{"formula": "PbHfO3", "sg": "P4mm", "case": "+0.8% uniaxial strain along [001]", "xc": "PBEsol", "lattice constant a [Å]": 4.086, "lattice constant c [Å]": 4.213, "density [g/cm³]": 10.24, "mean distance to the nearest neighbour [Å]": 2.129, "shortest distance from O to its first shell of neighbours [Å]": 1.977, "longest distance from O to its first shell of neighbours [Å]": 2.235}
{"formula": "HfMoN₂", "sg": "P3̄m1", "xc": "PBE", "remark": "doubtful", "density of states within about 0.2 eV of the Fermi level [states/eV per atom]": 0.279}
{"formula": "magnesium oxide (MgO)", "sg": "F4̄3m", "xc": "r2SCAN", "energy relative to the wurtzite structure [meV/atom]": 36.68}
{"formula": "InGa3As4", "sg": "Amm2", "case": "+4.5% biaxial strain in the (001) plane, other dimensions held", "xc": "GFN1-xTB (tight binding)", "lowest optical phonon at the zone centre (negative if imaginary) [cm⁻¹]": 37.49}
{"formula": "Y2Mn2O7", "sg": "Fd-3m", "case": "+2% biaxial strain in the (110) plane", "xc": "PBEsol", "remark": "doubtful", "electron effective mass [electron masses]": 1.08}
{"formula": "CdHg5Sb4", "sg": "P-42m", "xc": "PBEsol", "density [g/cm³]": 8.652, "mean distance to the nearest neighbour [Å]": 2.918, "lattice constant a [Å]": 6.753, "lattice constant c [Å]": 6.745, "mean distance from the Hg site to its first shell of neighbours [Å]": 3.054}
{"formula": "Ta", "sg": "Fm-3m", "xc": "LDA", "remark": "doubtful: the cell is unstable against strain in DFT", "elastic constant C11 [GPa]": 101.4, "elastic constant C12 [GPa]": 288.3, "elastic constant C44 [GPa]": 30.17}
{"formula": "Hg₅S₃Se₂", "sg": "Cm", "xc": "PET-OMat-S (machine-learned potential)", "shear modulus (Hill average) [GPa]": 15.67, "Young's modulus (Hill average) [GPa]": 42.15}
{"formula": "ScVMo2", "sg": "P2/m", "case": "+3% biaxial strain in the (010) plane", "xc": "PBEsol", "density of states within about 0.2 eV of the Fermi level [states/eV per atom]": 0.999, "mean Fermi velocity [10⁵ m/s]": 3.746, "energy relative to the unstrained cell [meV/atom]": 16.36, "mean in-plane stress, positive in tension [GPa]": 4.973}
{"formula": "ZnSnO₂", "sg": "P4mm", "xc": "SevenNet-0+D3(BJ) (machine-learned potential)", "remark": "doubtful: it relaxed to a cell whose proportions differ from the given one's by over 8%; without LO-TO splitting", "highest zone-center phonon [cm⁻¹]": 472}
{"formula": "Ge₂SeTe", "sg": "P4/mmm", "case": "0.5 GPa", "xc": "AM05", "volume [Å³ per atom]": 23.6}
{"formula": "CuRuRhNiAl₄", "sg": "Pmm2", "case": "shear strain of +1.5% between the [100] and [010] directions", "xc": "r2SCAN", "density of states within about 0.2 eV of the Fermi level [states/eV per atom]": 0.430, "energy relative to the unstrained cell [meV/atom]": 1.185, "shear stress [GPa]": 1.962}
{"formula": "cristobalite-type boron phosphate", "xc": "LDA", "bulk modulus [GPa]": 62, "expt.": "bulk modulus 56 GPa (powder, high-pressure X-ray diffraction)"}
{"formula": "Ti₂HgCd", "sg": "Fm3̄m", "case": "in the unit cell of Mn₂HgCd", "xc": "PBE", "mean distance to the nearest neighbour [Å]": 2.852, "mean distance from the Ti site to its 8 nearest neighbours [Å]": 2.852}
{"formula": "Pd₃Co₅Si₈", "sg": "Cm", "case": "+3% axial strain in the [100] direction", "xc": "PBE", "volume [Å³ per atom]": 13.1}
{"formula": "strontium aluminum tantalate (Sr₂AlTaO₆)", "sg": "P4/mmm", "case": "biaxially strained by +0.75% in the (110) plane", "xc": "r2SCAN", "energy relative to the unstrained cell [meV/atom]": 1.382, "mean in-plane stress, positive in tension [GPa]": 2.705}